Computed values

[LDA] trigonal Mg3S2Se (#164), P(Se) defect, sublattice concentration 1/4 (remark: doubtful: the moment doesn't fit the electron count, so bands are partly filled on this k-mesh): calculated widest gap near the Fermi level = 1.278 eV, calculated gap between filled and empty levels = 0.000 eV
[r2SCAN] φ-AgIn2 (#140), (101) surface plane, film thickness 11.1 Å: work function = 4.07 eV
[PBEsol] GaBP2 (P-4m2): shear modulus (Hill average) = 84.03 GPa, Young's modulus (Hill average) = 203.4 GPa, Poisson's ratio (Hill average) = 0.211, longitudinal speed of sound in a polycrystal = 7.742 km/s, transverse speed of sound in a polycrystal = 4.688 km/s, elastic Debye temperature = 619.1 K
[HSE06] 3R-MoSSe, 2D sheet, 1-layer-thick film: calculated band gap = 2.05 eV [experiment: MoSSe (Janus 1H monolayer, P3m1): optical gap 1.75 eV (monolayer, 77 K, photoluminescence)]